Relaxed structures from a DFT study of W on B's site in BP (F-43m); neutral

They can include metastable forms, forms that only their symmetry keeps from distorting, and reference structures, such as a clean host or a free molecule. Many lattices were held, and may come from another functional.

A supercell with the defect (31 B, 32 P and 1 W atoms, net moment 1 μB), relaxed in r2SCAN:
64
Lattice="0 9.0641 0 -9.0641 0 0 0 0 9.0641" pbc="T T T"
B -4.532 0 0.002
W 0 0 0.002
B -6.744 2.313 0.003
B -2.32 2.313 0.002
B -4.532 4.532 0.002
B 0 4.532 0.002
B -6.744 6.752 0.002
B -2.32 6.752 0.003
P -3.407 1.132 1.135
P -5.637 3.423 1.134
P -1.134 3.402 1.13
P -3.427 5.641 1.134
P -7.93 5.662 1.13
P -5.658 7.932 1.135
P -7.773 1.291 1.293
P -1.291 7.774 1.293
B -6.744 0.001 2.316
B -4.527 2.267 2.27
B -0.011 2.308 2.311
B -6.798 4.533 2.267
B -2.266 4.531 2.267
B -9.053 6.756 2.311
B -4.537 6.797 2.27
B -2.32 9.063 2.316
P -5.637 1.132 3.426
P -1.135 1.128 3.405
P -7.934 3.419 3.422
P -3.396 3.399 3.401
P -1.13 5.645 3.422
P -5.668 5.665 3.401
P -7.929 7.937 3.405
P -3.427 7.932 3.426
B -4.532 0 4.534
B 0 0 4.534
B -6.798 2.264 4.536
B -2.266 2.264 4.533
B -4.532 4.532 4.534
B 0 4.532 4.534
B -6.798 6.8 4.533
B -2.266 6.8 4.536
P -3.427 1.132 5.643
P -1.13 3.419 5.647
P -7.934 5.645 5.647
P -5.637 7.932 5.643
P -7.929 1.128 5.664
P -5.668 3.399 5.668
P -3.396 5.665 5.668
P -1.135 7.937 5.664
B -2.32 0.001 6.753
B -9.053 2.308 6.758
B -4.537 2.267 6.799
B -6.798 4.531 6.802
B -2.266 4.533 6.802
B -4.527 6.797 6.799
B -0.011 6.756 6.758
B -6.744 9.063 6.753
P -1.292 1.291 7.775
P -7.772 7.773 7.775
P -5.657 1.132 7.934
P -7.929 3.402 7.939
P -3.427 3.423 7.934
P -5.637 5.641 7.934
P -1.135 5.662 7.939
P -3.407 7.932 7.934

A supercell with the defect (107 B, 108 P and 1 W atoms, net moment 1 μB), relaxed in r2SCAN:
216
Lattice="0 13.5962 0 -13.5962 0 0 0 0 13.5962" pbc="T T T"
B -9.054 0 0
B -4.542 0 0
B -11.265 2.322 0.001
B -6.798 2.27 0
B -2.328 2.319 0
B 0 4.535 0
B -9.04 4.556 0
B -4.555 4.555 -0.001
B -11.328 6.799 0
B -6.798 6.799 0
B -2.268 6.798 0
B -9.041 9.042 -0.001
B -4.555 9.041 0.001
B 0 9.062 0
B -11.268 11.278 -0.001
B -6.798 11.327 0
B -2.33 11.276 0.002
W -13.591 13.593 0.003
P -7.927 1.135 1.135
P -3.415 1.132 1.134
P -10.155 3.437 1.135
P -5.67 3.404 1.134
P -1.137 3.405 1.128
P -12.462 5.666 1.134
P -7.921 5.675 1.134
P -3.404 5.669 1.134
P -10.193 7.927 1.134
P -5.675 7.921 1.134
P -1.134 7.929 1.134
P -12.461 10.191 1.129
P -7.927 10.192 1.134
P -3.441 10.16 1.136
P -10.182 12.464 1.133
P -5.67 12.461 1.135
P -12.299 1.298 1.293
P -1.299 12.302 1.295
B -11.268 0.001 2.319
B -6.798 0 2.269
B -9.051 2.273 2.271
B -4.538 2.267 2.267
B -0.011 2.314 2.313
B -11.325 4.54 2.269
B -6.797 4.537 2.268
B -2.267 4.535 2.265
B -9.061 6.799 2.267
B -4.535 6.798 2.268
B 0 6.798 2.267
B -11.329 9.062 2.265
B -6.799 9.06 2.268
B -2.271 9.056 2.269
B -13.589 11.282 2.315
B -9.058 11.329 2.267
B -4.545 11.324 2.272
B -2.331 13.594 2.321
P -10.156 1.135 3.436
P -5.67 1.133 3.405
P -1.137 1.128 3.406
P -12.463 3.43 3.431
P -7.925 3.404 3.404
P -3.399 3.398 3.398
P -10.194 5.669 3.403
P -5.664 5.665 3.401
P -1.135 5.668 3.402
P -12.463 7.928 3.402
P -7.933 7.931 3.401
P -3.403 7.927 3.403
P -10.198 10.198 3.398
P -5.672 10.192 3.404
P -1.134 10.165 3.431
P -12.461 12.467 3.405
P -7.927 12.462 3.405
P -3.441 12.46 3.437
B 0 0 4.534
B -11.325 2.27 4.54
B -6.797 2.269 4.536
B -2.267 2.265 4.535
B -9.063 4.534 4.533
B -4.531 4.532 4.532
B -11.328 6.799 4.534
B -6.798 6.798 4.533
B -2.267 6.797 4.534
B -9.065 9.065 4.531
B -4.533 9.063 4.534
B -11.329 11.331 4.534
B -6.799 11.328 4.536
B -2.271 11.327 4.54
B -9.041 0.001 4.555
B -4.555 -0.001 4.555
B 0 4.551 4.55
B 0 9.045 4.551
P -12.462 1.134 5.667
P -7.921 1.134 5.675
P -3.404 1.133 5.669
P -10.194 3.402 5.669
P -5.664 3.401 5.665
P -1.135 3.401 5.668
P -12.462 5.673 5.673
P -7.931 5.666 5.666
P -3.4 5.664 5.665
P -10.196 7.931 5.665
P -5.666 7.93 5.666
P -1.134 7.923 5.673
P -12.463 10.194 5.668
P -7.933 10.195 5.665
P -3.403 10.193 5.67
P -10.193 12.462 5.669
P -5.675 12.462 5.675
P -1.134 12.462 5.667
B -11.328 0 6.798
B -6.798 0 6.798
B -2.268 0 6.798
B -9.061 2.269 6.798
B -4.534 2.268 6.797
B 0 2.268 6.798
B -11.328 4.535 6.799
B -6.798 4.533 6.798
B -2.267 4.535 6.797
B -9.063 6.798 6.798
B -4.532 6.798 6.798
B 0 6.798 6.798
B -11.328 9.062 6.797
B -6.798 9.064 6.798
B -2.267 9.062 6.799
B -9.061 11.329 6.797
B -4.535 11.329 6.798
B 0 11.329 6.798
P -10.192 1.133 7.927
P -5.675 1.134 7.921
P -1.134 1.134 7.93
P -12.462 3.402 7.929
P -7.932 3.401 7.931
P -3.402 3.402 7.928
P -10.196 5.665 7.932
P -5.666 5.666 7.93
P -1.134 5.672 7.924
P -12.462 7.923 7.923
P -7.931 7.93 7.93
P -3.4 7.931 7.932
P -10.194 10.193 7.927
P -5.664 10.195 7.931
P -1.135 10.194 7.929
P -12.462 12.462 7.93
P -7.921 12.462 7.921
P -3.404 12.463 7.928
B -9.04 0 9.04
B -4.555 0.001 9.041
B 0.001 4.55 9.046
B 0 9.046 9.045
B 0 0 9.061
B -11.328 2.265 9.061
B -6.799 2.269 9.059
B -2.271 2.269 9.057
B -9.064 4.532 9.064
B -4.533 4.534 9.062
B -11.328 6.797 9.062
B -6.798 6.798 9.063
B -2.267 6.799 9.062
B -9.063 9.063 9.062
B -4.531 9.065 9.064
B -11.324 11.327 9.056
B -6.797 11.328 9.06
B -2.267 11.332 9.061
P -12.46 1.128 10.19
P -7.927 1.134 10.191
P -3.441 1.135 10.16
P -10.197 3.398 10.198
P -5.671 3.404 10.192
P -1.132 3.429 10.167
P -12.462 5.668 10.195
P -7.932 5.665 10.195
P -3.402 5.668 10.194
P -10.194 7.927 10.194
P -5.664 7.931 10.195
P -1.135 7.928 10.195
P -12.463 10.166 10.166
P -7.925 10.192 10.192
P -3.399 10.198 10.199
P -10.154 12.461 10.159
P -5.67 12.462 10.192
P -1.137 12.468 10.191
B -11.264 -0.001 11.273
B -6.798 0 11.326
B -2.329 0.001 11.277
B -13.586 2.312 11.283
B -9.057 2.268 11.328
B -4.545 2.272 11.324
B -11.328 4.535 11.331
B -6.799 4.537 11.327
B -2.27 4.539 11.327
B -9.061 6.798 11.328
B -4.534 6.799 11.328
B 0 6.798 11.328
B -11.325 9.057 11.326
B -6.796 9.06 11.327
B -2.267 9.062 11.331
B -9.051 11.325 11.324
B -4.538 11.329 11.329
B -0.011 11.283 11.282
P -1.295 1.29 12.306
P -12.298 12.303 12.298
P -10.181 1.133 12.463
P -5.67 1.135 12.461
P -12.46 3.405 12.468
P -7.927 3.405 12.462
P -3.441 3.435 12.461
P -10.193 5.669 12.463
P -5.675 5.675 12.462
P -1.134 5.666 12.462
P -12.462 7.93 12.462
P -7.921 7.921 12.462
P -3.404 7.927 12.463
P -10.156 10.16 12.461
P -5.67 10.191 12.463
P -1.137 10.191 12.468
P -7.927 12.461 12.461
P -3.415 12.463 12.464

A supercell with the defect (31 B, 32 P and 1 W atoms, net moment 1 μB), relaxed in HSE06 with r2SCAN's correction to the forces for the k-mesh:
64
Lattice="0 9.0329 0 -9.0329 0 0 0 0 9.0329" pbc="T T T"
W 0 0.004 0
B -6.717 2.309 0
B -2.311 6.728 0
P -3.396 1.127 1.129
P -5.618 3.412 1.13
P -1.132 3.389 1.124
P -7.903 5.641 1.125
P -3.417 5.619 1.13
P -5.64 7.903 1.129
P -7.741 1.289 1.29
P -1.292 7.742 1.291
B -6.719 0.001 2.304
B -2.312 0 2.305
B -4.51 2.261 2.258
B -0.011 2.301 2.299
B -6.774 4.519 2.255
B -2.256 4.517 2.255
B -9.02 6.733 2.299
B -4.519 6.774 2.258
P -5.619 1.127 3.413
P -1.132 1.121 3.391
P -7.908 3.406 3.408
P -3.385 3.386 3.388
P -5.651 5.645 3.389
P -1.127 5.624 3.409
P -7.904 7.908 3.391
P -3.417 7.903 3.414
B -9.032 0.001 4.515
B -4.516 0.001 4.516
B -6.774 2.257 4.516
B -2.256 2.258 4.514
B -9.032 4.518 4.515
B -4.515 4.518 4.515
B -6.774 6.778 4.515
B -2.257 6.778 4.516
P -7.904 1.122 5.644
P -3.416 1.128 5.622
P -5.651 3.385 5.647
P -1.127 3.407 5.626
P -7.908 5.624 5.627
P -3.385 5.645 5.647
P -5.62 7.904 5.623
P -1.132 7.908 5.644
B -6.72 0.001 6.727
B -2.312 0.001 6.726
B -9.02 2.303 6.73
B -0.011 6.733 6.732
B -4.519 2.261 6.772
B -6.774 4.517 6.775
B -2.256 4.519 6.775
B -4.511 6.775 6.772
P -1.292 1.289 7.742
P -7.746 7.742 7.747
P -5.639 1.127 7.906
P -7.903 3.389 7.911
P -3.417 3.411 7.905
P -5.619 5.619 7.905
P -1.132 5.641 7.911
P -3.396 7.903 7.906
B -4.515 0.001 9.032
B -2.312 2.307 9.031
B -9.031 4.518 9.031
B -4.515 4.518 9.032
B -6.719 6.728 9.031

A supercell with the defect (31 B, 32 P and 1 W atoms, net moment 1 μB), relaxed in PBEsol with r2SCAN's correction to the forces for the k-mesh:
64
Lattice="0 9.0421 0 -9.0421 0 0 0 0 9.0421" pbc="T T T"
B -4.516 -0.001 0.001
B -2.294 2.31 0.01
B -9.037 4.521 -0.001
B -4.524 4.513 -0.001
B -6.726 6.728 0.011
P -3.389 1.124 1.127
P -5.642 3.404 1.131
P -1.119 3.392 1.135
P -7.911 5.642 1.133
P -3.416 5.618 1.132
P -5.645 7.909 1.132
P -7.759 1.246 1.292
P -1.295 7.746 1.294
B -2.303 0.008 2.315
B -9.033 2.303 2.309
B -4.517 2.26 2.255
B -6.78 4.521 2.262
B -2.253 4.518 2.259
B -9.029 6.741 2.299
B -4.517 6.78 2.262
B -6.726 9.03 2.313
P -5.627 1.131 3.419
P -1.126 1.128 3.4
P -7.912 3.414 3.419
P -3.391 3.388 3.387
P -5.653 5.649 3.393
P -1.129 5.634 3.408
P -7.912 7.909 3.4
P -3.416 7.91 3.424
B -9.037 0 4.521
B -4.525 0.001 4.53
B -6.777 2.263 4.524
B -2.259 2.264 4.514
B -9.039 4.535 4.507
B -4.517 4.521 4.52
B -6.781 6.78 4.521
B -2.253 6.783 4.524
P -7.919 1.134 5.647
P -3.412 1.127 5.63
P -1.135 3.437 5.605
P -7.913 5.623 5.628
P -5.644 7.911 5.641
P -5.649 3.386 5.656
P -3.392 5.655 5.654
P -1.119 7.906 5.65
B -9.039 2.344 6.698
B -9.034 6.731 6.739
B -2.295 9.03 6.732
B -6.755 0.011 6.751
B -4.519 2.257 6.785
B -6.777 4.518 6.779
B -2.26 4.528 6.778
B -4.518 6.787 6.783
P -1.298 1.339 7.699
P -7.766 7.75 7.8
P -5.652 1.124 7.919
P -7.918 3.395 7.909
P -3.412 3.412 7.915
P -5.627 5.622 7.912
P -1.127 5.641 7.914
P -3.39 7.914 7.918
W -0.064 0.034 9.015
B -6.751 2.295 9.033
B -2.303 6.725 9.034

A supercell with the defect (31 B, 32 P and 1 W atoms, net moment 1 μB), relaxed in PBEsol with r2SCAN's correction to the forces for the k-mesh:
64
Lattice="0 9.0421 0 -9.0421 0 0 0 0 9.0421" pbc="T T T"
B -2.314 2.309 0.001
B -6.725 6.736 0.001
P -3.4 1.128 1.131
P -5.624 3.414 1.132
P -1.133 3.392 1.125
P -7.912 5.647 1.125
P -3.42 5.625 1.132
P -5.645 7.911 1.131
P -7.749 1.289 1.292
P -1.296 7.75 1.292
B -2.314 0.004 2.306
B -4.515 2.263 2.261
B -0.013 2.303 2.3
B -6.781 4.523 2.257
B -2.258 4.521 2.257
B -9.027 6.742 2.3
B -4.524 6.781 2.261
B -6.725 9.041 2.306
P -5.624 1.13 3.417
P -1.133 1.123 3.395
P -7.915 3.409 3.412
P -3.389 3.389 3.392
P -1.13 5.63 3.412
P -5.656 5.65 3.392
P -7.912 7.917 3.395
P -3.42 7.91 3.417
B -9.041 0.001 4.52
B -4.52 0.001 4.52
B -6.781 2.26 4.521
B -2.258 2.26 4.519
B -9.041 4.522 4.52
B -4.52 4.522 4.52
B -6.781 6.785 4.519
B -2.258 6.785 4.521
P -7.912 1.123 5.65
P -3.42 1.13 5.628
P -1.13 3.409 5.633
P -7.915 5.63 5.633
P -5.624 7.91 5.628
P -1.133 7.917 5.65
P -5.656 3.389 5.653
P -3.389 5.65 5.653
B -6.725 0.004 6.733
B -9.027 2.303 6.739
B -0.013 6.742 6.739
B -2.314 9.041 6.733
B -4.524 2.263 6.779
B -6.781 4.521 6.782
B -2.258 4.523 6.782
B -4.515 6.781 6.779
P -1.296 1.289 7.753
P -7.749 7.75 7.753
P -5.645 1.128 7.914
P -7.912 3.392 7.92
P -3.42 3.414 7.912
P -5.624 5.625 7.912
P -1.133 5.647 7.92
P -3.4 7.911 7.914
W -9.041 0.001 9.041
B -4.52 0.001 9.041
B -6.725 2.309 9.038
B -9.041 4.522 9.041
B -4.52 4.522 9.041
B -2.314 6.736 9.038
